Computed values

Sr-Fe-Au-In compound Sr₄Fe₃Au₆In₁₃ (No. 187) | PBE | cell volume per atom 24.1 Å^3/atom
In₂AlBSb₄ (No. 8) | r2SCAN | cell volume per atom 29.0 Å^3/atom
cubic rubidium tin triiodide | r2SCAN | cell volume per atom 48.2 Å^3/atom [lab value: RbSnI3 (Pnma): volume 41.84 Å³/atom (diffraction)]
delta-AuSn, at a pressure of 4 GPa | MACE-MPA-0 (machine-learned potential) | cell volume per atom 22.8 Å^3/atom [lab value: AuSn (P63/mmc) at ambient pressure: volume 22.35 Å³/atom (diffraction)]